Simulation summary

We ran rev-vdW-DF2 on ordered W0.5Mo0.5Te2 (P-3m1) (+2% biaxial strain in (0001), no Poisson relaxation) and found that its calculated direct band gap is 0.768 eV. We ran PBE on the praseodymium aluminum carbide Pr3AlC (Pm-3m) and found that its lattice parameter a is 4.985 Å, its calculated density is 6.188 g/cm3 and its ⟨dNN⟩ is 2.699 Å. When PbSnAs2 (R3m) is calculated with PET-OMat-S+D3(BJ) (machine-learned potential), the mean atomic volume is 33.8 Å^3/atom. We ran MACE-MPA-0 (machine-learned potential) on the indium aluminum gallium selenide In2AlGaSe6 (R3) and found that its E_form is -0.50 eV per atom. As measured, unstrained Ru2Si3 (tetragonal (high-temperature), P-4c2) has a band gap of 0.44 eV (high-temperature phase, from resistivity, resistivity vs temperature). When tetragonal Ru2Si3 ((001)-plane biaxial strain: -0.75%) is calculated with HSE06@PBE, the calculated band gap is 0.85 eV. When ordered Ta0.5Nb0.5P (Imm2) (uniaxial strain ∥ [010]: +4.5%) is calculated with MACE-MPA-0+D3(BJ) (machine-learned potential), the strain energy is 28.73 meV atom⁻¹ and the axial stress under uniaxial loading (tensile positive) is 13.04 GPa. When zinc-blende SiGe (F-43m) is calculated with PET-OMat-S (machine-learned potential), the Voigt–Reuss–Hill shear modulus is 53.24 GPa, the Young's modulus E in the Hill approximation is 128.3 GPa and the ΔE relative to Cm is 8.08 meV atom⁻¹. We ran r2SCAN on HfNb5CN5 (P3m1) (at a pressure of 8 GPa) and found that its mean atomic volume is 10.7 Å^3/atom. When the barium europium silicide BaEuSi4 (P-3m1) is calculated with PBE+D4+U, the net magnetic moment μ is 1.17 μ_B/atom. We ran revPBE+D3 on GaSBr (Pmmn) (uniaxial strain ∥ [010]: -2.4%) and found that its mean atomic volume is 23.2 Å^3/atom. When In2Ga3AlP6 (P3m1) is calculated with PBE, the mean atomic volume is 22.7 Å^3/atom. When cubic ReO3 (Pm-3m) (+1% biaxial strain in the (110) plane) is calculated with PW91, the average electron speed at the Fermi level is 8.457 10⁵ m/s. We ran HSE06 on HfZr2TiO8 (Pm) (+1.2% shear strain between [010] and [100]) and found that its calculated direct band gap is 3.964 eV. When the copper cadmium tin oxide Cu2CdSnO4 (C2/m) ((001)-plane biaxial strain: +1%) is calculated with PBEsol, the strain energy is 1.677 meV atom⁻¹ and the average of the two in-plane principal stresses (tension taken as positive) is 2.217 GPa. When GeSi2O6 (C222) (at a pressure of 12 GPa) is calculated with GW (G0W0@PBE), the calculated band gap is 7.91 eV. Experiment gives unstrained Si3N4 (P63/m) a volume of 10.42 Å³/atom (diffraction). When willemite-II Si3N4 (I-43d) (+0.75% uniaxial strain along [111]) is calculated with GFN1-xTB (tight binding), the mean atomic volume is 10.5 Å^3/atom. We ran PBE on Ga2AlSb3 (P3m1) (+2% biaxial strain in the (10-10) plane) (remark: doubtful: so small a gap may close between the k-points) and found that its calculated band gap is 0.02 eV. Experiment gives HgI (I4/mmm) a band gap of 2.37 eV (at 300 K, by optical absorption, on a single crystal). When moschelite (HgI) (I4/mmm) is calculated with HSE06@PBE, the calculated band gap is 2.18 eV. When an ultrathin sheet of yttrium zirconium chloride YZrCl2 (biaxial strain ε∥ = +1.2%) is calculated with PBE, the ⟨dNN⟩ is 2.713 Å, the vertical height h between the lowest and highest atoms is 6.053 Å, the smallest first-neighbour distance of chlorine is 2.673 Å and the longest Cl bond length in the first coordination shell is 2.753 Å. We ran r2SCAN on ScGaAs2O8 (P-4) and found that its E_form is -1.98 eV per atom. When EuMn6Sn4Ge2 (P6/mmm) is calculated with PBE+U, the net magnetic moment μ is 0.51 μ_B/atom. We ran PBE on Na3VAs2Cl2 (Fmm2) (at a pressure of 0.5 GPa) and found that its electron band mass is 0.77 m₀. We ran PBEsol on the hafnium niobium nitride HfNb4N5 (Immm) (at a pressure of 15 GPa) and found that its density of states N(E) averaged over approximately EF ± 0.2 eV is 0.331 states/eV per atom. When ordered InSb0.25As0.75 (P-43m) ((001)-plane biaxial strain: +1%) is calculated with PBEsol, the mean atomic volume is 29.8 Å^3/atom.